Calculated properties

Q: What does vdW-DF2 give for BiGaCo2Nb2 (I-42d, no. 122) (remark: doubtful)?
A: The electron effective mass is 0.47 electron masses.

Q: What does rVV10 give for C10H8Br2Fe (P2_1, no. 4) (at 1 gigapascals) (remark: without LO-TO splitting)?
A: The highest zone-center phonon is 3175 cm⁻¹.
Experiment gives C10H8Br2Fe (P21) at ambient pressure a highest zone-centre phonon of 3110 cm⁻¹ (powder, 295 K, FTIR in KBr pellet).

Q: What does GW (G0W0@r2SCAN) give for Mg4KPAs2 (P4/mmm, no. 123) (at 4 gigapascals)?
A: The calculated smallest direct gap is 1.857 eV.

Task: estimate the DFT-HSE06 result for TiPbGeO5 (C2/c, no. 15) (at the lattice parameters of CaTiGeO5).
Answer: calculated band gap 2.96 eV

Q: What does DFT-r2SCAN give for CrRbSe2O8 (P-3, no. 147) (remark: doubtful)?
A: The hole mass (harmonic mean over directions) is 8.623 m_e.

Task: estimate the optPBE-vdW result for ordered Cd0.25Hg0.75S0.25Te0.75 (Amm2, no. 38) (-1% equibiaxial strain in (001)).
Answer: calculated band gap 0.00 eV

Task: estimate the rev-vdW-DF2 result for Nb2CSe2 (R-3m) (+2% biaxial strain in the (0001) plane).
Answer: volume 17.7 Å³ per atom

Q: What does DFT-r2SCAN give for Ni2Pd3 (C2/c, no. 15) (ferromagnetically ordered)?
A: The lattice constant a is 4.635 Å, the lattice constant b is 13.24 Å, the lattice constant c is 4.671 Å, the density is 10.78 g/cm³, the mean distance to the nearest neighbour is 2.578 Å and the β of the conventional cell is 110.1 °.

Q: What does rVV10 give for SnV2TiS8 (P2/m, no. 10)?
A: The formation energy is -0.90 eV per atom.

Q: What does DFT-HSE06 give for H2Mn2O3 (P-3m1, no. 164) (at the lattice parameters of H2Zn2O3)?
A: The magnetic moment is 1.43 μB per atom.

Task: estimate the vdW-DF-cx result for C8H12N4 (P-1) (+2.4% uniaxial strain along [001]) (remark: doubtful).
Answer: electron effective mass 5.28 electron masses

Q: What does DFT (LDA) give for MgBaF4 (Cmcm, no. 63) (+2% axial strain in the [010] direction)?
A: The electron effective mass is 0.50 electron masses.